Simulation summary

1T-TaSe2 (P-3m1), -1.5% biaxial strain in the (0001) plane
functional: DFT-LDA
DOS within ~0.2 eV of EF: 0.466 states/eV per atom
⟨vF⟩: 6.110 10⁵ m/s
E(ε) − E(0): 5.000 meV/atom
mean biaxial stress (tension positive): -2.718 GPa

NbTa3C4 (Cmmm, no. 65), (001) biaxial strain, ε = +3%
functional: PW91
DOS within ~0.2 eV of EF: 0.343 states/eV per atom

VTiS2Te2 (P3m1, no. 156), cell parameters taken from MoVS2Te2
functional: DFT-LDA
DOS within ~0.2 eV of EF: 0.874 states/eV per atom
spin polarisation of the electronic states near the Fermi level: -10.54 %
maximum spin magnetic moment on a single atom: 0.242 μ_B

RuLi3C4 (Immm, no. 71)
functional: DFT (r2SCAN)
DOS within ~0.2 eV of EF: 0.291 states/eV per atom

Ga3InN2As2 (Pm, no. 6), at 8 GPa
functional: DFT (PBE)
DOS within ~0.2 eV of EF: 0.113 states/eV per atom

TiHf2N3 (Immm, no. 71), (001) biaxial strain, ε = -1.6%
functional: DFT (PBEsol)
DOS within ~0.2 eV of EF: 0.367 states/eV per atom

Ta3W (P4/mmm, no. 123)
functional: DFT (PBE)
DOS within ~0.2 eV of EF: 1.071 states/eV per atom
Hill shear modulus: 74.66 GPa
E_VRH: 201.1 GPa
elastic stiffness constant C11: 316.6 GPa
elastic stiffness constant C12: 168.6 GPa
elastic stiffness constant C13: 172.7 GPa

Nb3Ta (Fm-3m, no. 225)
functional: rSCAN
DOS within ~0.2 eV of EF: 1.388 states/eV per atom
⟨vF⟩: 5.623 10⁵ m/s

LaRhGe3 (I4mm), +2.4% biaxial strain in the (110) plane, other dimensions held
functional: DFT (r2SCAN)
DOS within ~0.2 eV of EF: 0.309 states/eV per atom
E(ε) − E(0): 16.16 meV/atom
mean biaxial stress (tension positive): 5.129 GPa

FeMnO3 (R3c, no. 161)
functional: DFT (PBEsol)
remark: not the ground state; doubtful
DOS within ~0.2 eV of EF: 0.514 states/eV per atom
spin polarisation of the electronic states near the Fermi level: -56.78 %

NiPtIr2Si4 (Pm, no. 6)
functional: DFT (r2SCAN)
DOS within ~0.2 eV of EF: 0.216 states/eV per atom

GeInSbSe4 (R3m, no. 160)
functional: vdW-DF-C09
DOS within ~0.2 eV of EF: 0.372 states/eV per atom

Cu (Fm-3m)
functional: rev-vdW-DF2
DOS within ~0.2 eV of EF: 0.304 states/eV per atom
⟨vF⟩: 10.88 10⁵ m/s
Hill shear modulus: 52.09 GPa
E_VRH: 139.9 GPa
elastic stiffness constant C11: 185.9 GPa
elastic stiffness constant C12: 129.9 GPa
experimental value: shear modulus 47 GPa (298 K), Young's modulus 117 GPa (fcc), C11 168.4 GPa (single crystal, 300 K), C12 121.4 GPa (single crystal, 300 K)

Ag5CuBi2 (Pmm2)
functional: LAK
DOS within ~0.2 eV of EF: 0.334 states/eV per atom

Mg (Fm-3m)
functional: WC
DOS within ~0.2 eV of EF: 0.470 states/eV per atom
⟨vF⟩: 11.37 10⁵ m/s

MoReS2Se2 (P3m1)
functional: DFT (r2SCAN)
DOS within ~0.2 eV of EF: 0.471 states/eV per atom

Ti2HfN2O (I4mm, no. 107)
functional: DFT (PBE)
DOS within ~0.2 eV of EF: 0.464 states/eV per atom

PtPdNi2Ge4 (Pm), -1% biaxial strain in the (001) plane
functional: DFT (PBE)
DOS within ~0.2 eV of EF: 0.318 states/eV per atom
E(ε) − E(0): 1.989 meV/atom
mean biaxial stress (tension positive): -2.025 GPa

face-centered cubic Pt
functional: PBE+SOC
DOS within ~0.2 eV of EF: 1.655 states/eV per atom
⟨vF⟩: 3.836 10⁵ m/s

Sn2MoS6 (C2/m, no. 12), ε_[100] = +2%, uniaxial
functional: r2SCAN+rVV10
DOS within ~0.2 eV of EF: 0.246 states/eV per atom
spin polarisation of the electronic states near the Fermi level: 34.95 %
maximum spin magnetic moment on a single atom: 1.345 μ_B

Cu2NiCo2 (Imm2, no. 44), (010) biaxial strain, ε = -0.5%
functional: DFT (PBEsol)
DOS within ~0.2 eV of EF: 1.067 states/eV per atom
spin polarisation of the electronic states near the Fermi level: -69.10 %
maximum spin magnetic moment on a single atom: 1.621 μ_B
E(ε) − E(0): 0.429 meV/atom
mean biaxial stress (tension positive): -1.219 GPa

VInC2 (P3m1, no. 156), ε_[0001] = +2%, uniaxial
functional: DFT (PBEsol)
remark: doubtful
DOS within ~0.2 eV of EF: 0.373 states/eV per atom

AlB2-type CrB2, at 4 GPa
functional: DFT (PBEsol)
DOS within ~0.2 eV of EF: 0.763 states/eV per atom
⟨vF⟩: 2.811 10⁵ m/s
spin polarisation of the electronic states near the Fermi level: 48.82 %
maximum spin magnetic moment on a single atom: 0.844 μ_B
experimental value: CrB2 (hexagonal C32 (AlB2-type), P6/mmm) at ambient pressure: ordered moment 0.5 μB (single crystal, for Cr, neutron scattering)

TaWMoP3 (P3m1), +3% uniaxial strain along [0001]
functional: DFT (PBEsol)
remark: doubtful: the k-mesh, or the interpolation on it, may be too coarse
DOS within ~0.2 eV of EF: 0.426 states/eV per atom